When α-B2O3 [P3_121] (+3% uniaxial strain along [0001]) is calculated with HSE06@PBE, the calculated minimum direct band gap is 8.737 eV.
When In5P2Sb3 [Imm2] is calculated with HSE06 hybrid DFT, the calculated minimum direct band gap is 0.303 eV.
When Tl2Cu2ZrSe4 [C2/m] is calculated with HSE06 hybrid DFT, the calculated minimum direct band gap is 0.826 eV.
When MgCdHg2S4 [P3m1] is calculated with HSE06 hybrid DFT, the calculated minimum direct band gap is 1.091 eV.
We ran GLLB-SC on alpha-cristobalite GeO2 (+0.8% biaxial strain in the (100) plane) and found that its calculated minimum direct band gap is 6.609 eV. In experiments on unstrained GeO2 (rutile, P42/mnm), the band gap is 4.68 eV (10 K, optical absorption).
When Hg2Zn5Se2Te5 [R3m] is calculated with TASK, the calculated minimum direct band gap is 0.461 eV.
When CdScSbS [R3m] (on the lattice of CdInSbS) is calculated with HSE06 hybrid DFT, the calculated minimum direct band gap is 1.185 eV.
We ran DD-r2SCANH on Sr2ZrTiO6 [P4/mmm] (on the lattice of Ca2ZrTiO6) and found that its calculated minimum direct band gap is 4.260 eV.
We ran HSE06+D3(BJ) on C13H16Ru [P-1] (remark: doubtful: the cell isn't fully relaxed) and found that its calculated minimum direct band gap is 4.338 eV.
We ran M06-SX on ε-FeSi (+3% uniaxial strain along [110]) and found that its calculated minimum direct band gap is 2.080 eV. As measured, unstrained FeSi (cubic FeSi (B20), P213) has a smallest direct gap of 0.07 eV (single crystal, 7 K, spectroscopic ellipsometry).
When Ca3HfTiO7 [I4mm] (at 4 GPa) is calculated with HSE06 hybrid DFT, the calculated minimum direct band gap is 3.732 eV.
When Al2NP [Pmn2_1] is calculated with SOGGA11 (remark: doubtful: the gap is so narrow that the bands may be crossed or inverted), the calculated minimum direct band gap is 0.048 eV.
We ran HSE06@PBE on BeSiN2 [Pca2_1] and found that its calculated minimum direct band gap is 6.138 eV.
We ran B3LYP on Sr4Hf3O10 [I4/mmm] (at 10 GPa) and found that its calculated minimum direct band gap is 5.896 eV.
When HfSn2TiS8 [C2/m] (+1.2% biaxial strain in the (001) plane) is calculated with r2SCANh, the calculated minimum direct band gap is 0.947 eV.
When C12H16CdN2O8 [C2/m] (at 4.5 GPa) is calculated with DSH, the calculated minimum direct band gap is 5.977 eV.